With DFT-r2SCAN, we obtain for BiMn2O6Sr (I4mm, tetragonal) a magnetization M of 0.70 Bohr magnetons per atom.
As measured, CuGaTe2 (I-42d) has a thermal conductivity of 7.4 W/(m K) (300 K). With Boltzmann equation in r²SCAN, we obtain for chalcopyrite copper gallium telluride (temperature: 300) an isotropic average of the lattice thermal conductivity at 300 K at the r2SCAN level of 11.8 W/mK, a lowest directional κ_L at 300 K (r2SCAN, phonon BTE) of 11.81 W/mK, a κ_L anisotropy (max/min) at 300 K from the r²SCAN phonon BTE of 1.01, a mean fractional phonon linewidth at T = 300 K from r²SCAN Boltzmann transport calculations of 1.00 % and a fractional contribution of intermode tunnelling to κ_ph at T = 300 K from the phonon Boltzmann equation in r2SCAN of 1.27 %.